DFT results

We ran LDA on ScLuO3 in R-3c and found that its theoretical smallest direct gap is 2.944 eV. Experiment gives MgSiN2 (Pna21) a smallest direct gap of 6.35 eV (film, optical transmittance). We ran MS2 on orthorhombic MgSiN2 in Pna21 and found that its theoretical smallest direct gap is 4.710 eV.